Computed values

KZn2BO3Cl2 (R32, No. 155), biaxial ε_∥ = +1.6%, (0001) plane by PET-OMat-S (machine-learned potential) -> mean atomic volume 21.8 A^3/atom
ordered Si0.5Ge0.5 (P3m1, No. 156), (0001) plane strained biaxially by +3%, remaining dimensions unchanged by MACE-MPA-0 (machine-learned potential) (remark: without LO-TO splitting) -> highest optical phonon frequency at Γ 386 cm^-1; vs experiment: Si0.5Ge0.5 (diamond-type random alloy, Fd-3m): highest zone-centre phonon = 490 cm⁻¹ (film, 300 K, Raman scattering)
MoNb2N3 (P-3m1, No. 164) by GGA-PBEsol -> mean atomic volume 10.3 A^3/atom
Mo5As4 (I4/m), +3.38% shear strain between [100] and [001] by CHGNet 0.3.0 (machine-learned potential) -> E(ε) − E(0) 1.087 meV atom⁻¹, σ_shear 0.607 GPa
ZrS2, sheet, +3% biaxial strain in its plane by WC -> ionization potential (IP) 6.86 eV
ZnGaAlO4 (Imma, No. 74), (100) plane strained biaxially by +4.5%, remaining dimensions unchanged by LDA -> theoretical bandgap 2.54 eV
CdInAlO4, 2D sheet by SevenNet-0 (machine-learned potential) -> heat of formation -1.72 eV atom⁻¹
BaNi2V2O8 (R-3) by TPSS -> total magnetic moment per atom 0.00 μ_B/atom
YScAlInN4 (Cm, No. 8), [001] axis strained uniaxially by -2.4% by PET-MAD-S 1.6 (machine-learned potential) -> mean atomic volume 11.9 A^3/atom
SnGe3 (P-6m2), -1% biaxial strain in the (0001) plane by GGA-PBEsol -> E(ε) − E(0) 2.458 meV atom⁻¹, average in-plane stress (σ_xx + σ_yy)/2 (tensile > 0) -1.463 GPa
ZrHf3O8 (Immm), on the lattice of ZrTi3O8 by GGA-PBEsol -> directionally averaged hole effective mass (harmonic mean) 1.850 m0
La2YAlO6 (Amm2, No. 38) by MACE-MPA-0 (machine-learned potential) -> heat of formation -3.47 eV atom⁻¹
Pd12Sn3Sb (Pmm2) by r²SCAN -> mean atomic volume 16.1 A^3/atom
HgSbS2 (R-3m, No. 166) by PET-OMat-S (machine-learned potential) -> mean atomic volume 23.9 A^3/atom
CaBe2As2 (P-3m1, No. 164), [0001] axis strained uniaxially by +1% by WC -> theoretical smallest direct gap 1.201 eV
Sr2MgReO6 (Fm-3m, No. 225) by GGA-PBEsol -> near-Fermi-level density of states (DOS, window half-width ≈ 0.2 eV) 0.398 states/eV per atom, spin polarization near the Fermi level 56.67 %, maximum atom-resolved spin moment 0.639 μB
Si4C3Ge (Pm, No. 6), biaxial ε_∥ = +1%, (001) plane by r2SCAN+D3(BJ)-ATM -> near-Fermi-level density of states (DOS, window half-width ≈ 0.2 eV) 0.106 states/eV per atom
hafnium nitride (P6_3/mmc, No. 194), biaxial ε_∥ = -1%, (0001) plane by PET-OMat-S (machine-learned potential) -> mean atomic volume 11.5 A^3/atom; vs experiment: unstrained HfN (Fm-3m): volume = 11.53 Å³/atom (diffraction)
ordered Ta0.5Nb0.5SSe, 2D sheet by LDA -> electron work function 5.20 eV
HfSnSSe3 (P3m1, No. 156), biaxial ε_∥ = +2%, (0001) plane by PBE+D3(BJ) -> directionally averaged hole effective mass (harmonic mean) 0.464 m0, E(ε) − E(0) 7.972 meV atom⁻¹, average in-plane stress (σ_xx + σ_yy)/2 (tensile > 0) 2.582 GPa
TaSnSe4 (P-3m1, No. 164) by PBE+D3(BJ) -> mean atomic volume 23.3 A^3/atom
TiMo2 (P-3m1) by MACE-MPA-0 (machine-learned potential) -> heat of formation -0.14 eV atom⁻¹
ordered Hf0.25Zr0.75Si0.5Ge0.5 (Pm, No. 6) by vdW-DF-cx -> near-Fermi-level density of states (DOS, window half-width ≈ 0.2 eV) 0.230 states/eV per atom
Ruddlesden-Popper Sr2ZrO4, biaxial ε_∥ = +1.6%, (001) plane by PET-MAD-S 1.6 (machine-learned potential) -> E(ε) − E(0) 5.896 meV atom⁻¹, average in-plane stress (σ_xx + σ_yy)/2 (tensile > 0) 3.688 GPa